Relaxed structures from a DFT study of interstitial Mo in Bi2Se3 (R-3m)

They can include metastable forms and reference structures, such as a clean host or a free molecule. Learned potentials proposed many of the starting structures, and made any amorphous part.

A periodic cell (Bi38MoSe57, charge +3, atomic moments summing to 2.6 μB), relaxed in r2SCAN+rVV10:
96
Lattice="-4.1447 9.5717 -9.76 -14.5063 3.5894 0 -4.1447 11.9646 9.76" pbc="T T T"
Se -4.183 9.598 -9.742
Bi -16.721 11.998 -7.941
Bi -12.333 11.995 -7.913
Bi -6.259 8.404 -7.8
Bi -8.286 11.983 -7.717
Se -14.519 10.537 -6.772
Se -4.176 7.198 -6.314
Se -10.392 10.759 -6.274
Se -16.564 14.293 -6.263
Se -12.409 14.298 -6.257
Se -6.232 10.762 -6.204
Se -8.306 14.371 -6.203
Bi -14.525 8.391 -4.939
Se -6.194 5.993 -3.458
Se -6.238 13.145 -3.47
Se -16.584 16.734 -3.494
Se -12.437 16.769 -3.466
Se -8.322 16.789 -3.476
Se -10.356 6.008 -3.425
Se -8.281 9.557 -3.421
Se -4.126 9.594 -3.435
Se -14.496 13.17 -3.428
Se -10.376 13.173 -3.429
Se -16.562 9.593 -3.266
Se -12.438 9.571 -3.239
Bi -18.658 15.57 -1.973
Bi -6.232 15.574 -1.966
Bi -16.599 19.142 -1.983
Bi -8.309 19.186 -1.966
Bi -8.282 4.791 -1.925
Bi -4.203 4.762 -1.859
Bi -6.189 8.353 -1.897
Bi -8.294 11.972 -1.89
Bi -14.489 15.602 -1.918
Bi -10.347 15.578 -1.907
Bi -12.471 19.151 -1.944
Bi -12.335 4.773 -1.835
Bi -10.26 8.362 -1.814
Bi -16.538 12.068 -1.84
Bi -12.419 12.078 -1.823
Bi -14.465 8.402 -1.424
Se -10.352 3.602 -0.006
Se -6.198 3.586 0.016
Se -4.136 7.148 0.037
Se -8.271 7.165 0.033
Se -6.207 10.761 0.014
Se -16.574 14.357 0.024
Se -12.451 14.382 0.031
Se -8.299 14.378 -0.008
Se -14.515 17.968 -0.024
Se -10.387 17.99 0.009
Se -18.666 18.105 0.003
Se -20.611 21.473 0.002
Se -16.708 21.482 -0.006
Se -12.457 21.575 0.006
Se -2.1 3.571 0.1
Se -12.396 7.164 0.124
Se -14.505 10.829 0.128
Se -10.36 10.772 0.057
Mo -18.671 20.351 1.42
Bi -6.218 13.041 1.829
Bi -16.641 16.658 1.829
Bi -8.42 16.824 1.823
Bi -14.45 20.415 1.824
Bi -10.355 13.186 1.933
Bi -12.489 16.794 1.939
Bi -10.33 5.94 2.016
Bi -14.508 5.981 2.031
Bi -6.197 5.993 1.975
Bi -4.156 9.523 1.956
Bi -16.585 9.587 2.03
Bi -12.4 9.594 2.042
Bi -8.309 9.562 1.95
Bi -14.494 13.204 2.044
Se -6.031 15.687 3.022
Se -16.811 19.268 2.999
Se -18.658 15.541 3.444
Se -10.368 15.606 3.448
Se -14.495 8.381 3.546
Se -10.326 8.358 3.535
Se -6.217 8.37 3.504
Se -16.582 11.988 3.539
Se -12.4 12.01 3.539
Se -8.262 11.981 3.456
Se -14.561 15.636 3.494
Se -12.496 19.178 3.473
Se -14.526 10.777 6.244
Se -8.31 14.362 6.246
Se -10.359 10.782 6.253
Se -6.215 10.795 6.299
Se -16.603 14.411 6.291
Se -12.437 14.388 6.256
Se -18.658 17.987 6.49
Bi -14.524 13.165 7.78
Bi -10.395 13.171 7.766
Bi -6.306 13.163 7.872

A periodic cell (Bi20MoSe30, charge +5, atomic moments summing to 0.9 μB), relaxed in r2SCAN+rVV10 with forces of up to 0.13 eV/Å left:
51
Lattice="-10.3616 3.5894 0 -4.1447 -4.7858 -9.76 -6.217 -5.9823 9.76" pbc="T T T"
Bi -12.524 -2.233 -8.066
Bi -8.125 -2.235 -7.871
Se -12.434 -0.017 -6.273
Se -14.341 -3.649 -6.195
Se -10.544 -3.601 -6.173
Se -6.265 -3.556 -6.235
Mo -12.416 -4.802 -5.426
Se -6.272 -1.199 -3.582
Se -16.595 -4.787 -3.5
Se -8.309 -4.832 -3.488
Se -14.51 -1.172 -3.527
Se -10.423 -1.161 -3.498
Se -12.413 -4.82 -3.083
Bi -4.205 -2.335 -2.079
Bi -18.682 -6.038 -2.027
Bi -6.136 -5.99 -1.963
Bi -8.335 -2.368 -1.978
Bi -10.394 1.244 -2.019
Bi -10.116 -6.078 -1.845
Bi -14.73 -6.048 -1.801
Bi -12.472 -2.156 -1.821
Se -8.296 0.032 -0.07
Se -10.36 -10.714 -0.004
Se -16.63 -7.189 -0.005
Se -14.529 -3.587 -0.004
Se -10.389 -3.569 -0.011
Se -6.229 -3.554 -0.03
Se -12.443 0.06 -0.018
Se -12.531 -7.212 0.082
Se -8.244 -7.157 0.092
Se -4.072 -0.016 0.065
Bi -10.509 -1.25 1.649
Bi -6.143 -1.27 1.655
Bi -8.277 -4.981 1.844
Bi -14.548 -1.219 1.939
Bi -2.254 -1.057 1.892
Bi -10.348 -8.369 2.032
Bi -16.502 -4.802 2.036
Bi -12.406 -4.737 1.968
Se -12.417 -2.321 3.446
Se -4.195 -2.35 3.423
Se -6.23 -5.971 3.508
Se -10.33 -5.944 3.505
Se -14.441 -5.95 3.554
Se -8.32 -2.247 3.557
Se -8.314 -7.146 6.191
Se -14.502 -3.583 6.167
Se -10.398 -3.556 6.239
Se -6.205 -3.559 6.229
Bi -12.515 -4.798 7.7
Bi -8.321 -4.736 7.689

A periodic cell (Bi20MoSe30, charge +4, atomic moments summing to 1.7 μB), relaxed in r2SCAN+rVV10 with forces of up to 0.14 eV/Å left:
51
Lattice="-10.3616 3.5894 0 -4.1447 -4.7858 -9.76 -6.217 -5.9823 9.76" pbc="T T T"
Bi -12.409 -2.594 -7.923
Bi -8.308 -2.421 -7.829
Se -14.461 -3.576 -6.265
Se -10.359 -3.595 -6.262
Se -6.196 -3.547 -6.297
Se -12.447 0.072 -6.239
Se -16.616 -4.799 -3.56
Se -12.441 -4.775 -3.552
Se -8.272 -4.794 -3.571
Se -14.528 -1.201 -3.511
Se -10.33 -1.187 -3.518
Se -6.222 -1.223 -3.496
Bi -14.547 -5.959 -2.053
Bi -18.677 -5.969 -1.96
Bi -10.387 -5.959 -1.991
Bi -6.28 -6.004 -2.034
Bi -8.303 -2.46 -2.008
Bi -12.441 -2.37 -2.039
Bi -10.135 1.103 -1.857
Bi -4.324 -2.472 -1.823
Se -10.369 -10.759 0.003
Se -16.575 -7.176 -0.041
Se -8.291 -7.169 -0.041
Se -12.439 -7.131 -0.016
Se -14.433 -3.618 0.044
Se -10.35 -3.56 0.001
Se -6.237 -3.62 0.012
Se -4.147 -0.018 -0.002
Se -12.508 -0.043 0.075
Se -8.24 0.004 0.081
Bi -10.465 -8.441 1.72
Bi -16.517 -4.865 1.692
Bi -8.353 -4.665 1.757
Bi -12.597 -4.682 1.854
Bi -14.339 -1.057 1.869
Bi -10.34 -1.226 2.02
Bi -6.127 -1.23 2.016
Bi -2.033 -1.166 1.962
Se -14.536 -5.953 3.421
Se -12.466 -2.389 3.503
Se -8.268 -2.409 3.498
Se -4.073 -2.381 3.543
Se -10.27 -5.97 3.607
Se -6.298 -6.05 3.562
Mo -8.288 -7.19 4.251
Se -10.354 -3.594 6.224
Se -14.512 -3.645 6.283
Se -6.254 -3.574 6.261
Se -8.269 -7.219 6.637
Bi -12.349 -4.806 7.799
Bi -8.308 -4.596 7.919

A periodic cell (Bi20MoSe30, charge +5, atomic moments summing to 0.9 μB), relaxed in r2SCAN+rVV10 with forces of up to 0.16 eV/Å left:
51
Lattice="-10.3616 3.5894 0 -4.1447 -4.7858 -9.76 -6.217 -5.9823 9.76" pbc="T T T"
Bi -12.412 -2.603 -7.918
Bi -8.319 -2.429 -7.817
Se -14.46 -3.57 -6.253
Se -10.363 -3.594 -6.251
Se -6.187 -3.537 -6.313
Se -12.45 0.124 -6.2
Se -16.621 -4.807 -3.58
Se -12.444 -4.771 -3.57
Se -8.27 -4.798 -3.593
Se -14.528 -1.181 -3.523
Se -10.334 -1.185 -3.53
Se -6.219 -1.218 -3.497
Bi -6.285 -6.013 -2.057
Bi -14.554 -5.943 -2.079
Bi -12.453 -2.36 -2.073
Bi -18.685 -5.978 -1.972
Bi -10.383 -5.952 -2.018
Bi -8.309 -2.468 -2.025
Bi -4.353 -2.477 -1.8
Bi -10.102 1.083 -1.841
Se -8.281 -7.166 -0.071
Se -16.575 -7.163 -0.032
Se -12.426 -7.138 -0.017
Se -10.348 -3.552 -0.002
Se -6.255 -3.621 0.001
Se -4.155 -0.017 -0.001
Se -14.418 -3.624 0.068
Se -12.516 -0.052 0.087
Se -8.23 0.003 0.094
Bi -10.499 -8.449 1.653
Bi -16.489 -4.874 1.656
Bi -8.366 -4.641 1.696
Bi -12.601 -4.663 1.895
Bi -14.326 -1.057 1.89
Bi -10.334 -1.208 2.032
Bi -6.127 -1.231 2.038
Bi -2.026 -1.167 1.967
Se -14.541 -5.955 3.428
Se -12.466 -2.378 3.528
Se -8.277 -2.429 3.491
Se -10.185 -6.066 3.571
Se -6.386 -6.016 3.585
Se -4.062 -2.378 3.555
Mo -8.257 -7.219 4.34
Se -10.35 -3.585 6.234
Se -14.514 -3.654 6.273
Se -6.265 -3.573 6.262
Se -8.254 -7.233 6.683
Bi -12.342 -4.811 7.8
Bi -8.311 -4.568 7.942
Se -6.23 -5.982 9.747

A periodic cell (Bi20MoSe30, charge +6), relaxed in HSE06:
51
Lattice="-10.3616 3.5894 0 -4.1447 -4.7858 -9.76 -6.217 -5.9823 9.76" pbc="T T T"
Bi -12.42 -2.62 -7.908
Bi -8.318 -2.44 -7.824
Se -6.187 -3.545 -6.354
Se -14.465 -3.576 -6.269
Se -10.357 -3.608 -6.283
Se -12.42 0.205 -6.174
Se -16.628 -4.806 -3.567
Se -12.443 -4.76 -3.554
Se -8.269 -4.792 -3.576
Se -14.526 -1.189 -3.497
Se -10.325 -1.19 -3.485
Se -6.218 -1.219 -3.458
Bi -6.307 -6.023 -2.059
Bi -14.554 -5.937 -2.105
Bi -12.466 -2.359 -2.086
Bi -18.691 -5.964 -1.97
Bi -10.374 -5.953 -2.02
Bi -8.308 -2.486 -2.019
Bi -4.373 -2.49 -1.797
Bi -10.074 1.066 -1.834
Se -8.269 -7.164 -0.087
Se -10.382 -10.749 -0.01
Se -16.575 -7.147 -0.026
Se -12.406 -7.147 -0.013
Se -10.321 -3.558 0.016
Se -6.252 -3.629 0.01
Se -4.157 -0.026 -0.013
Se -14.417 -3.646 0.08
Se -12.537 -0.055 0.095
Se -8.247 0.029 0.088
Bi -10.513 -8.487 1.619
Bi -16.468 -4.897 1.598
Bi -8.364 -4.595 1.66
Bi -12.627 -4.655 1.904
Bi -14.306 -1.041 1.897
Bi -10.344 -1.201 2.032
Bi -6.098 -1.228 2.028
Bi -2.025 -1.179 1.959
Se -14.552 -5.96 3.389
Se -8.273 -2.414 3.442
Se -12.461 -2.372 3.509
Se -4.058 -2.366 3.54
Se -10.153 -6.099 3.58
Se -6.426 -6.097 3.606
Mo -8.279 -7.197 4.366
Se -14.51 -3.669 6.319
Se -10.354 -3.582 6.256
Se -6.267 -3.559 6.284
Se -8.283 -7.21 6.678
Bi -12.326 -4.816 7.808
Bi -8.312 -4.529 7.946

A periodic cell (Bi20MoSe30, charge +4, net moment 2 μB), relaxed in HSE06:
51
Lattice="-10.3616 3.5894 0 -4.1447 -4.7858 -9.76 -6.217 -5.9823 9.76" pbc="T T T"
Bi -12.499 -2.47 -7.865
Bi -8.404 -2.297 -7.86
Se -5.986 -3.427 -6.379
Se -12.637 0.158 -6.368
Se -14.455 -3.656 -6.265
Se -10.383 -3.534 -6.312
Mo -4.141 -2.394 -4.884
Se -16.641 -4.751 -3.53
Se -8.325 -4.758 -3.515
Se -12.451 -4.733 -3.507
Se -10.293 -1.269 -3.457
Se -6.007 -1.357 -3.4
Se -14.462 -0.95 -3.431
Bi -18.704 -5.981 -2.014
Bi -10.429 -5.989 -2.009
Bi -6.333 -5.955 -2.03
Bi -14.562 -5.903 -2.008
Bi -8.306 -2.491 -1.872
Bi -12.301 -2.41 -1.932
Bi -10.239 1.1 -1.907
Bi -4.135 -2.379 -1.504
Se -12.493 -7.182 -0.145
Se -8.217 -7.112 -0.133
Se -10.366 -3.587 -0.105
Se -10.386 3.534 -0.092
Se -16.53 -7.22 -0.019
Se -8.33 0.04 0.012
Se -6.282 -3.658 0.125
Se -14.495 -3.593 0.098
Se -12.367 0.002 0.138
Se -4.113 0.054 0.084
Bi -10.363 -8.39 1.496
Bi -12.559 -4.771 1.924
Bi -16.554 -4.689 1.865
Bi -8.165 -4.815 2.022
Bi -10.298 -1.277 2.001
Bi -1.978 -1.275 1.964
Bi -14.431 -1.191 2.001
Bi -6.156 -1.199 2.007
Se -10.398 -6.23 3.424
Se -14.568 -5.911 3.45
Se -6.173 -6.011 3.508
Se -12.409 -2.447 3.499
Se -8.219 -2.43 3.523
Se -4.096 -2.349 3.51
Se -6.257 -3.634 6.242
Se -14.477 -3.645 6.304
Se -10.406 -3.525 6.258
Se -8.512 -7.342 6.372
Bi -8.375 -4.709 7.789
Bi -12.362 -4.71 7.857

A periodic cell (Bi20MoSe30, charge +3, net moment 3 μB), relaxed in HSE06:
51
Lattice="-10.3616 3.5894 0 -4.1447 -4.7858 -9.76 -6.217 -5.9823 9.76" pbc="T T T"
Bi -12.494 -2.446 -7.851
Bi -8.371 -2.308 -7.856
Se -6.039 -3.466 -6.37
Se -12.585 0.133 -6.354
Se -14.462 -3.643 -6.275
Se -10.374 -3.54 -6.319
Mo -4.142 -2.394 -4.884
Se -16.631 -4.754 -3.516
Se -8.326 -4.767 -3.5
Se -12.441 -4.748 -3.491
Se -10.296 -1.274 -3.443
Se -6.059 -1.33 -3.413
Se -14.466 -1.011 -3.431
Bi -18.693 -5.985 -2
Bi -10.415 -5.991 -1.988
Bi -14.553 -5.913 -1.998
Bi -6.314 -5.949 -2.014
Bi -8.288 -2.484 -1.869
Bi -12.33 -2.398 -1.933
Bi -10.272 1.11 -1.911
Bi -4.129 -2.389 -1.561
Se -12.488 -7.179 -0.121
Se -8.22 -7.121 -0.117
Se -10.366 -3.588 -0.082
Se -10.377 3.532 -0.085
Se -16.538 -7.216 -0.018
Se -8.322 0.036 0.011
Se -14.495 -3.591 0.075
Se -6.278 -3.649 0.11
Se -12.372 -0.001 0.112
Se -4.122 0.056 0.078
Bi -10.37 -8.381 1.554
Bi -12.53 -4.782 1.925
Bi -16.572 -4.697 1.862
Bi -8.184 -4.82 2.006
Bi -10.31 -1.267 1.991
Bi -1.985 -1.256 1.954
Bi -14.444 -1.187 1.98
Bi -6.165 -1.196 1.992
Se -10.393 -6.169 3.423
Se -14.565 -5.906 3.436
Se -6.172 -6.002 3.492
Se -12.421 -2.433 3.484
Se -8.229 -2.425 3.507
Se -4.098 -2.354 3.492
Se -14.487 -3.64 6.312
Se -6.257 -3.63 6.262
Se -10.397 -3.537 6.267
Se -8.46 -7.305 6.363
Bi -12.366 -4.733 7.843
Bi -8.371 -4.729 7.798

A periodic cell (Bi20MoSe30, charge +2, net moment 2 μB), relaxed in HSE06:
51
Lattice="-10.3616 3.5894 0 -4.1447 -4.7858 -9.76 -6.217 -5.9823 9.76" pbc="T T T"
Bi -12.484 -2.407 -7.854
Bi -8.356 -2.316 -7.879
Se -14.477 -3.602 -6.298
Se -10.368 -3.543 -6.336
Se -6.165 -3.518 -6.281
Se -12.428 0.073 -6.231
Mo -4.128 -2.376 -4.964
Se -16.63 -4.758 -3.479
Se -8.331 -4.771 -3.479
Se -12.432 -4.749 -3.482
Se -6.125 -1.271 -3.531
Se -10.302 -1.239 -3.468
Se -14.464 -1.038 -3.522
Bi -18.692 -5.967 -1.969
Bi -6.321 -5.954 -1.973
Bi -14.527 -5.918 -1.953
Bi -12.341 -2.362 -1.971
Bi -10.415 -5.977 -1.947
Bi -8.289 -2.445 -1.906
Bi -10.28 1.164 -1.895
Bi -4.14 -2.37 -1.777
Se -12.464 -7.185 -0.072
Se -8.222 -7.105 -0.093
Se -10.368 -3.543 -0.092
Se -10.378 3.561 -0.051
Se -16.537 -7.212 -0.028
Se -8.327 0.066 -0.012
Se -4.134 0.056 0.032
Se -14.489 -3.583 0.05
Se -6.264 -3.622 0.064
Se -12.404 0.034 0.056
Bi -10.351 -8.365 1.852
Bi -12.521 -4.763 1.911
Bi -16.568 -4.698 1.866
Bi -14.455 -1.161 1.929
Bi -10.325 -1.22 1.94
Bi -2.003 -1.22 1.916
Bi -8.193 -4.783 1.954
Bi -6.175 -1.178 1.952
Se -14.541 -5.905 3.428
Se -10.388 -6.018 3.5
Se -6.183 -5.971 3.457
Se -12.424 -2.393 3.452
Se -8.248 -2.387 3.463
Se -4.123 -2.346 3.458
Se -8.406 -7.249 6.279
Se -14.496 -3.598 6.308
Se -6.243 -3.601 6.281
Se -10.38 -3.531 6.279
Bi -12.373 -4.731 7.822
Bi -8.349 -4.72 7.822

A periodic cell (Bi20MoSe30, charge +5, net moment 1 μB), relaxed in HSE06:
51
Lattice="-10.3616 3.5894 0 -4.1447 -4.7858 -9.76 -6.217 -5.9823 9.76" pbc="T T T"
Bi -12.415 -2.619 -7.92
Bi -8.316 -2.437 -7.83
Se -6.189 -3.546 -6.353
Se -14.463 -3.583 -6.281
Se -10.356 -3.611 -6.287
Se -12.446 0.158 -6.232
Se -16.622 -4.802 -3.551
Se -8.266 -4.796 -3.563
Se -12.446 -4.766 -3.54
Se -14.522 -1.19 -3.489
Se -10.33 -1.19 -3.488
Se -6.218 -1.218 -3.459
Bi -14.555 -5.942 -2.072
Bi -12.456 -2.365 -2.065
Bi -18.689 -5.968 -1.964
Bi -10.383 -5.956 -2.007
Bi -6.291 -6.011 -2.047
Bi -8.305 -2.475 -2.017
Bi -4.357 -2.48 -1.796
Bi -10.098 1.089 -1.844
Se -8.279 -7.172 -0.082
Se -16.576 -7.155 -0.03
Se -12.416 -7.15 -0.022
Se -10.327 -3.564 0.008
Se -6.252 -3.622 -0.003
Se -4.151 -0.016 -0.009
Se -14.414 -3.63 0.077
Se -12.529 -0.059 0.093
Se -8.234 0.018 0.093
Bi -10.491 -8.457 1.644
Bi -16.495 -4.882 1.645
Bi -8.36 -4.644 1.689
Bi -12.617 -4.655 1.887
Bi -14.316 -1.047 1.887
Bi -10.331 -1.213 2.019
Bi -6.115 -1.234 2.023
Bi -2.022 -1.171 1.952
Se -14.546 -5.958 3.388
Se -10.163 -6.078 3.534
Se -12.458 -2.37 3.496
Se -8.272 -2.424 3.451
Se -4.054 -2.365 3.528
Se -6.408 -6.049 3.573
Mo -8.265 -7.214 4.335
Se -14.512 -3.663 6.309
Se -10.352 -3.579 6.267
Se -6.263 -3.562 6.289
Se -8.26 -7.231 6.673
Bi -12.338 -4.811 7.807
Bi -8.308 -4.562 7.943
Se -6.228 -5.972 9.745

A periodic cell (Bi20MoSe30), relaxed in HSE06:
51
Lattice="-10.3616 3.5894 0 -4.1447 -4.7858 -9.76 -6.217 -5.9823 9.76" pbc="T T T"
Bi -12.452 -2.377 -7.827
Bi -8.303 -2.381 -7.833
Se -14.462 -3.587 -6.289
Se -10.374 -3.585 -6.309
Se -6.212 -3.58 -6.232
Se -12.392 0.088 -6.189
Mo -4.116 -2.373 -5.046
Se -6.033 -1.385 -3.57
Se -14.448 -0.951 -3.561
Se -16.659 -4.773 -3.47
Se -12.444 -4.774 -3.463
Se -8.36 -4.808 -3.452
Se -10.29 -1.272 -3.5
Bi -18.677 -6.003 -1.952
Bi -12.394 -2.305 -2.049
Bi -10.425 -5.978 -1.922
Bi -6.316 -5.998 -1.936
Bi -14.517 -5.948 -1.896
Bi -8.278 -2.45 -1.915
Bi -10.314 1.163 -1.89
Bi -4.147 -2.405 -1.736
Se -12.52 -7.198 -0.066
Se -8.191 -7.115 -0.102
Se -10.335 -3.539 -0.096
Se -10.403 3.509 -0.061
Se -16.546 -7.247 -0.04
Se -14.506 -3.584 0.018
Se -8.333 0.047 -0.032
Se -6.26 -3.651 0.081
Se -12.365 -0.015 0.069
Se -4.134 0.06 0.085
Bi -16.567 -4.763 1.858
Bi -14.469 -1.202 1.915
Bi -10.334 -1.212 1.923
Bi -10.323 -8.347 1.963
Bi -12.461 -4.816 1.963
Bi -8.232 -4.799 1.958
Bi -6.194 -1.201 1.964
Bi -2.008 -1.192 1.953
Se -6.181 -6.012 3.44
Se -12.403 -2.402 3.45
Se -14.509 -5.909 3.457
Se -8.255 -2.419 3.468
Se -4.156 -2.381 3.452
Se -10.383 -5.965 3.574
Se -8.465 -7.299 6.265
Se -14.495 -3.617 6.301
Se -10.39 -3.551 6.29
Se -6.25 -3.627 6.321
Bi -12.386 -4.802 7.788
Bi -8.368 -4.783 7.809

A periodic cell (Bi20MoSe30, net moment 2 μB), relaxed in HSE06:
51
Lattice="-10.3616 3.5894 0 -4.1447 -4.7858 -9.76 -6.217 -5.9823 9.76" pbc="T T T"
Bi -8.327 -2.367 -7.868
Bi -12.453 -2.409 -7.835
Se -14.469 -3.604 -6.313
Se -10.368 -3.566 -6.322
Se -6.226 -3.579 -6.242
Se -12.424 0.103 -6.241
Mo -4.12 -2.379 -5.012
Se -16.631 -4.768 -3.453
Se -12.436 -4.765 -3.458
Se -6.049 -1.383 -3.513
Se -10.296 -1.257 -3.479
Se -14.458 -1.002 -3.533
Se -8.345 -4.8 -3.438
Bi -18.678 -5.993 -1.959
Bi -12.375 -2.332 -2.024
Bi -10.42 -5.984 -1.925
Bi -6.313 -5.987 -1.927
Bi -14.519 -5.943 -1.898
Bi -8.291 -2.451 -1.895
Bi -10.288 1.158 -1.861
Bi -4.149 -2.408 -1.717
Se -12.498 -7.202 -0.068
Se -8.199 -7.129 -0.108
Se -10.348 -3.542 -0.097
Se -10.384 3.531 -0.055
Se -16.542 -7.25 -0.036
Se -14.489 -3.591 0.037
Se -8.32 0.057 -0.022
Se -6.272 -3.641 0.082
Se -12.379 0.005 0.062
Se -4.138 0.037 0.075
Bi -16.565 -4.748 1.842
Bi -10.319 -8.362 1.93
Bi -12.48 -4.809 1.944
Bi -8.234 -4.803 1.934
Bi -14.468 -1.19 1.919
Bi -10.331 -1.228 1.924
Bi -2.009 -1.204 1.914
Bi -6.183 -1.202 1.968
Se -6.191 -6.001 3.417
Se -14.522 -5.919 3.43
Se -12.417 -2.414 3.435
Se -8.268 -2.425 3.449
Se -4.131 -2.375 3.438
Se -10.391 -5.981 3.552
Se -8.451 -7.272 6.302
Se -14.491 -3.629 6.316
Se -6.259 -3.62 6.327
Se -10.374 -3.546 6.303
Bi -12.384 -4.785 7.792
Bi -8.36 -4.759 7.84

A periodic cell (Bi20MoSe30, charge +1, net moment 1 μB), relaxed in HSE06 with forces of up to 0.17 eV/Å left:
51
Lattice="-10.3616 3.5894 0 -4.1447 -4.7858 -9.76 -6.217 -5.9823 9.76" pbc="T T T"
Bi -12.467 -2.439 -7.869
Bi -8.345 -2.317 -7.914
Se -14.465 -3.613 -6.313
Se -10.353 -3.536 -6.349
Se -6.124 -3.498 -6.317
Se -12.459 0.073 -6.262
Mo -4.149 -2.373 -4.96
Se -8.305 -4.754 -3.471
Se -16.592 -4.74 -3.475
Se -12.423 -4.739 -3.47
Se -6.113 -1.307 -3.496
Se -14.436 -1.055 -3.538
Se -10.303 -1.214 -3.443
Bi -18.69 -5.951 -1.983
Bi -10.402 -5.977 -1.953
Bi -6.281 -5.93 -1.971
Bi -12.34 -2.357 -1.96
Bi -14.527 -5.904 -1.947
Bi -8.287 -2.447 -1.89
Bi -10.299 1.168 -1.862
Bi -4.17 -2.399 -1.755
Se -12.44 -7.187 -0.079
Se -8.196 -7.098 -0.116
Se -10.362 -3.543 -0.097
Se -16.53 -7.22 -0.038
Se -4.134 0.045 0.033
Se -8.338 0.072 -0.005
Se -14.499 -3.581 0.057
Se -6.282 -3.622 0.081
Se -12.411 0.035 0.07
Bi -10.29 -8.325 1.822
Bi -12.532 -4.764 1.905
Bi -16.581 -4.714 1.851
Bi -14.475 -1.165 1.934
Bi -10.332 -1.239 1.941
Bi -1.984 -1.214 1.899
Bi -8.234 -4.803 1.953
Bi -6.167 -1.193 1.964
Se -6.212 -5.988 3.44
Se -14.544 -5.914 3.412
Se -12.44 -2.403 3.447
Se -4.114 -2.346 3.444
Se -10.428 -5.997 3.533
Se -8.268 -2.406 3.456
Se -8.433 -7.253 6.288
Se -14.508 -3.607 6.326
Se -6.248 -3.599 6.298
Se -10.393 -3.523 6.295
Bi -12.393 -4.716 7.821
Bi -8.37 -4.726 7.835
Se -6.216 -5.983 9.719

A periodic cell (Bi20MoSe30, charge +5, net moment 1 μB), relaxed in HSE06:
51
Lattice="-10.3616 3.5894 0 -4.1447 -4.7858 -9.76 -6.217 -5.9823 9.76" pbc="T T T"
Bi -12.511 -2.472 -7.864
Bi -8.416 -2.289 -7.855
Se -5.973 -3.419 -6.38
Se -12.649 0.163 -6.365
Se -14.459 -3.671 -6.258
Se -10.398 -3.532 -6.305
Mo -4.164 -2.376 -4.883
Se -16.622 -4.753 -3.541
Se -8.33 -4.761 -3.521
Se -12.455 -4.728 -3.517
Se -10.289 -1.274 -3.462
Se -6.005 -1.359 -3.405
Se -2.313 -1.374 -3.393
Se -14.471 -0.952 -3.438
Bi -18.703 -5.986 -2.025
Bi -10.427 -5.993 -2.019
Bi -14.549 -5.904 -2.012
Bi -6.325 -5.949 -2.047
Bi -8.309 -2.5 -1.869
Bi -12.297 -2.409 -1.938
Bi -10.224 1.09 -1.91
Bi -4.141 -2.4 -1.502
Se -12.494 -7.201 -0.15
Se -8.22 -7.116 -0.143
Se -10.368 -3.593 -0.117
Se -16.534 -7.224 -0.021
Se -8.326 0.048 0.012
Se -6.277 -3.658 0.138
Se -14.5 -3.592 0.106
Se -12.37 0.02 0.136
Se -4.108 0.046 0.099
Bi -10.347 -8.372 1.488
Bi -12.571 -4.774 1.929
Bi -16.563 -4.683 1.875
Bi -8.161 -4.814 2.031
Bi -10.303 -1.278 2.006
Bi -1.98 -1.283 1.965
Bi -14.432 -1.194 2.012
Bi -6.152 -1.191 2.014
Se -10.395 -6.221 3.428
Se -6.17 -6.007 3.519
Se -14.573 -5.905 3.462
Se -12.4 -2.455 3.505
Se -8.232 -2.425 3.533
Se -4.091 -2.343 3.522
Se -6.26 -3.644 6.225
Se -14.457 -3.649 6.302
Se -10.4 -3.515 6.253
Bi -8.372 -4.707 7.782
Bi -12.349 -4.703 7.866
Se -16.597 -2.432 9.657

A periodic cell (Bi20MoSe30, charge +6), relaxed in DD-RSH-CAM:
51
Lattice="-10.3616 3.5894 0 -4.1447 -4.7858 -9.76 -6.217 -5.9823 9.76" pbc="T T T"
Bi -12.418 -2.61 -7.903
Bi -8.316 -2.437 -7.818
Se -14.462 -3.572 -6.254
Se -10.357 -3.604 -6.268
Se -6.183 -3.54 -6.34
Se -12.419 0.204 -6.162
Se -16.629 -4.809 -3.584
Se -12.444 -4.763 -3.572
Se -8.27 -4.794 -3.591
Se -14.525 -1.188 -3.514
Se -10.326 -1.19 -3.503
Se -6.217 -1.22 -3.472
Bi -6.303 -6.023 -2.066
Bi -14.553 -5.939 -2.11
Bi -12.464 -2.361 -2.093
Bi -18.69 -5.967 -1.976
Bi -10.376 -5.951 -2.026
Bi -8.308 -2.484 -2.024
Bi -4.369 -2.488 -1.8
Bi -10.078 1.065 -1.835
Se -8.269 -7.161 -0.089
Se -16.574 -7.152 -0.028
Se -12.409 -7.141 -0.013
Se -10.324 -3.554 0.014
Se -6.253 -3.628 0.008
Se -4.158 -0.027 -0.012
Se -14.413 -3.644 0.078
Se -12.537 -0.055 0.095
Se -8.245 0.025 0.09
Bi -10.506 -8.482 1.627
Bi -16.472 -4.891 1.605
Bi -8.364 -4.602 1.667
Bi -12.618 -4.66 1.909
Bi -14.314 -1.048 1.902
Bi -10.345 -1.2 2.038
Bi -6.1 -1.228 2.036
Bi -2.026 -1.18 1.967
Se -14.552 -5.957 3.4
Se -12.463 -2.373 3.523
Se -8.273 -2.416 3.456
Se -10.154 -6.098 3.591
Se -6.427 -6.093 3.612
Se -4.06 -2.37 3.555
Mo -8.279 -7.197 4.372
Se -10.355 -3.586 6.242
Se -14.512 -3.67 6.305
Se -6.269 -3.562 6.271
Se -8.281 -7.209 6.68
Bi -12.328 -4.814 7.804
Bi -8.314 -4.532 7.944
Se -6.239 -5.968 9.749
